DFT results

Zn4B6O13 (I-43m) | an optimally tuned hybrid with spin-orbit coupling | calculated energy band gap 7.08 eV [measured: band gap 5.71 eV (UV cutoff edge in transmission)]
Zn₅(NO₃)₂(OH)₈·2H₂O (C2/m, #12) | HSE06 hybrid DFT | calculated energy band gap 4.81 eV
Li₂ZrN₂ (P3̄m1, #164) | HSE06 hybrid DFT | calculated energy band gap 2.77 eV
Mo₂AsTe₄ (P3̄m1, #164) | HSE06 hybrid DFT | calculated energy band gap 1.00 eV
Sr₂MgH₄F₂ (I4/mmm, #139) | DD-RSH-CAM with spin-orbit coupling | calculated energy band gap 2.40 eV
Cr2TcO6 (P42/mnm) | r²SCAN+U | calculated energy band gap 0.00 eV
AuVS2 (P63/mmc) | HSE06 hybrid DFT | calculated energy band gap 0.34 eV
Ga₃Ge₂As₃H₄Cl₄ (P3m1, #156) | HSE06 hybrid DFT | calculated energy band gap 1.64 eV
BeCN2 (I-4m2) | r²SCANh | calculated energy band gap 4.92 eV
Ti7Ta (Amm2) | r2SCAN meta-GGA | calculated energy band gap 0.00 eV
epsilon-Bi₂O₃ | r2SCAN meta-GGA | calculated energy band gap 2.70 eV [measured: Bi2O3 (phase not stated): band gap 2.8 eV (n-type electrode)]
Föppl-structure Li₂O₂ | HSE06 hybrid DFT | calculated energy band gap 4.40 eV [measured: optical gap 3.0 eV (powder, 295 K, UV/Vis diffuse reflectance)]
PbTi₃O₇ (P2₁/m, #11) | r²SCANh | calculated energy band gap 3.17 eV
Ag₂BiZn₂AlTe₂O₁₂ (I4₁/acd, #142) | HSE06 hybrid DFT | calculated energy band gap 2.75 eV
ZnIn₂GeN₄ (I4̄2m, #121) | r2SCAN meta-GGA | calculated energy band gap 0.76 eV
Ca₂WO₅ (Pna2₁, #33) | r²SCAN+U | calculated energy band gap 3.67 eV
NaAs (P4/mmm, #123) | r2SCAN meta-GGA | calculated energy band gap 0.00 eV
MgAl₂SiP₄ (Pc, #7) | r2SCAN meta-GGA | calculated energy band gap 1.80 eV
Ca2SnO4 (P-62m) | HSE06 hybrid DFT | calculated energy band gap 4.38 eV [measured: Ca2SnO4 (Pbam): band gap 5.05 eV]
CuCdBS₃ (Cc, #9) | an optimally tuned hybrid with spin-orbit coupling | calculated energy band gap 2.91 eV
CsSbAs (Fmmm, #69) | HSE06 hybrid DFT | calculated energy band gap 1.38 eV
CuGe2N3 (Cmc21) | r²SCANh | calculated energy band gap 1.21 eV
CdZnSi₂P₄ (I4̄, #82) | HSE06 hybrid DFT | calculated energy band gap 2.12 eV
ZnGa2GeP4 (I-42m) | HSE06 hybrid DFT | calculated energy band gap 2.04 eV
Ba3In2Te4 (P-3m1) | HSE06 hybrid DFT | calculated energy band gap 1.44 eV
BaCa₂MgCd₅AsP₅ (P3m1, #156) | HSE06 hybrid DFT | calculated energy band gap 1.46 eV
BiZnAlSe₄ (P4/nnc, #126) | r²SCAN+rVV10 | calculated energy band gap 0.68 eV
SiC (Pbca, #61) | HSE06 hybrid DFT | calculated energy band gap 3.36 eV [measured: SiC (phase not stated): band gap 3.0 eV (298 K)]
Lu2S3 (R-3c) | r²SCAN+rVV10 | calculated energy band gap 2.80 eV [measured: band gap 3.2 eV]
LiPd₃H₄ (Pbam, #55) | DFT (PBEsol) | calculated energy band gap 0.00 eV
LaSeS (P4bm) | r2SCAN meta-GGA | calculated energy band gap 0.14 eV
Sc₄SbTe₃ (Pm3̄m, #221) | r²SCAN+rVV10 | calculated energy band gap 0.00 eV